Simulation summary

## hcp Al (P63/mmc), -0.8% uniaxial strain along [0001]
vdW-DF3-opt1 results
remark: without LO-TO splitting
highest phonon wavenumber at q = 0 (without LO–TO splitting): 312 1/cm

## rhombohedral ordered Ga0.5Al0.5O (No. 166), [1-100] axis strained uniaxially by -1.2%
PET-MAD-S 1.6 (machine-learned potential) results
remark: without LO-TO splitting
highest phonon wavenumber at q = 0 (without LO–TO splitting): 784 1/cm

## rhombohedral ordered Ga0.75Al0.25N (No. 160)
HSEsol+SOC results
remark: without LO-TO splitting
highest phonon wavenumber at q = 0 (without LO–TO splitting): 806 1/cm

## chalcostibite CuSbS2
optB88-vdW results
remark: without LO-TO splitting
highest phonon wavenumber at q = 0 (without LO–TO splitting): 330 1/cm
lab value: CuSbS2 (chalcostibite, Pnma): highest zone-centre phonon 335 cm⁻¹ (film, Raman)

## SrAg2PbCl6 (R-3), +0.75% uniaxial strain along [1-100]
r²SCAN results
remark: without LO-TO splitting
highest phonon wavenumber at q = 0 (without LO–TO splitting): 227 1/cm

## TeO3 (R-3c), +2% uniaxial strain along [0001]
GGA-PBEsol results
remark: without LO-TO splitting
highest phonon wavenumber at q = 0 (without LO–TO splitting): 775 1/cm

## zhangpeishanite (BaFCl), sheared by +3.6% between the [001] and [110] axes
HSE12s results
remark: without LO-TO splitting
highest phonon wavenumber at q = 0 (without LO–TO splitting): 285 1/cm

## orthorhombic NbTaHf (No. 74)
GGA-PBEsol results
remark: without LO-TO splitting
highest phonon wavenumber at q = 0 (without LO–TO splitting): 274 1/cm

## CaGeO3 perovskite (Pnma), -0.75% biaxial strain in the (100) plane
r2SCAN+D3(BJ) results
remark: without LO-TO splitting
highest phonon wavenumber at q = 0 (without LO–TO splitting): 818 1/cm

## tetragonal CuPtTi4 (No. 123)
HSE results
remark: without LO-TO splitting
highest phonon wavenumber at q = 0 (without LO–TO splitting): 326 1/cm

## A15 AuV3 (No. 223), in the V3Ga lattice
MACE-MPA-0 (machine-learned potential) results
remark: without LO-TO splitting
highest phonon wavenumber at q = 0 (without LO–TO splitting): 258 1/cm

## SnBr2 (C2/m)
LDA results
remark: without LO-TO splitting
highest phonon wavenumber at q = 0 (without LO–TO splitting): 160 1/cm

## RuNiCuGa (F-43m)
HISS results
remark: without LO-TO splitting
highest phonon wavenumber at q = 0 (without LO–TO splitting): 254 1/cm

## rhombohedral CrB3 (No. 166), in the ReB3 lattice
HSE results
remark: without LO-TO splitting
highest phonon wavenumber at q = 0 (without LO–TO splitting): 940 1/cm

## B2 CoGa (Pm-3m)
LDA results
remark: without LO-TO splitting
highest phonon wavenumber at q = 0 (without LO–TO splitting): 251 1/cm

## PdNiIn2 (Fm-3m)
GGA-PBEsol results
remark: without LO-TO splitting
highest phonon wavenumber at q = 0 (without LO–TO splitting): 160 1/cm

## tetragonal Al6Co4NbTa (No. 139), biaxially strained by -0.5% in the (100) plane
GGA-PBEsol results
remark: without LO-TO splitting
highest phonon wavenumber at q = 0 (without LO–TO splitting): 399 1/cm

## tetragonal PdPtRu2 (No. 123)
GGA-PBEsol results
remark: without LO-TO splitting
highest phonon wavenumber at q = 0 (without LO–TO splitting): 217 1/cm

## rhombohedral Mg5S2SeTe2 (No. 160)
GGA-PBEsol results
remark: without LO-TO splitting
highest phonon wavenumber at q = 0 (without LO–TO splitting): 368 1/cm

## monoclinic AlGa2InSb4 (No. 8)
r²SCAN results
remark: without LO-TO splitting
highest phonon wavenumber at q = 0 (without LO–TO splitting): 312 1/cm

## Ag2Ga2S3Te (C2), +1.5% biaxial strain in the (010) plane
PET-OMat-S (machine-learned potential) results
remark: without LO-TO splitting
highest phonon wavenumber at q = 0 (without LO–TO splitting): 310 1/cm

## 8H-SiC (No. 186), at 2.5 gigapascals
GGA-PBEsol results
remark: without LO-TO splitting
highest phonon wavenumber at q = 0 (without LO–TO splitting): 952 1/cm
lab value: SiC (3-layer polytype, F-43m) at ambient pressure: highest zone-centre phonon 795 cm⁻¹ (Raman)

## SeOF2 (P21/m), at 2 GPa
rVV10 results
remark: without LO-TO splitting
highest phonon wavenumber at q = 0 (without LO–TO splitting): 964 1/cm

## CsYCdBr6 (P312)
LDA results
remark: without LO-TO splitting
highest phonon wavenumber at q = 0 (without LO–TO splitting): 214 1/cm

## monoclinic In4N3As (No. 6)
GFN1-xTB (tight binding) results
remark: without LO-TO splitting
highest phonon wavenumber at q = 0 (without LO–TO splitting): 425 1/cm

## tetragonal Ag2Hf (No. 129)
GGA-PBEsol results
remark: without LO-TO splitting
highest phonon wavenumber at q = 0 (without LO–TO splitting): 169 1/cm

## hexagonal InZnHf (No. 194)
GGA-PBEsol results
remark: without LO-TO splitting
highest phonon wavenumber at q = 0 (without LO–TO splitting): 215 1/cm

## tetragonal GaCd2CuSe4 (No. 82), ε_biax = -3.6% in the (110) plane, all other strains zero
r²SCAN results
remark: without LO-TO splitting
highest phonon wavenumber at q = 0 (without LO–TO splitting): 269 1/cm

## tetragonal Cd4SSeTe2 (No. 121)
GGA-PBEsol results
remark: without LO-TO splitting
highest phonon wavenumber at q = 0 (without LO–TO splitting): 249 1/cm

## YScCu (P4/nmm)
GGA-PBEsol results
remark: without LO-TO splitting
highest phonon wavenumber at q = 0 (without LO–TO splitting): 256 1/cm

## CdHg3Se3Te (R3m)
Stillinger-Weber (force field) results
remark: without LO-TO splitting
highest phonon wavenumber at q = 0 (without LO–TO splitting): 228 1/cm

## HfPdCuSi2 (I-4m2)
HSE results
remark: without LO-TO splitting
highest phonon wavenumber at q = 0 (without LO–TO splitting): 545 1/cm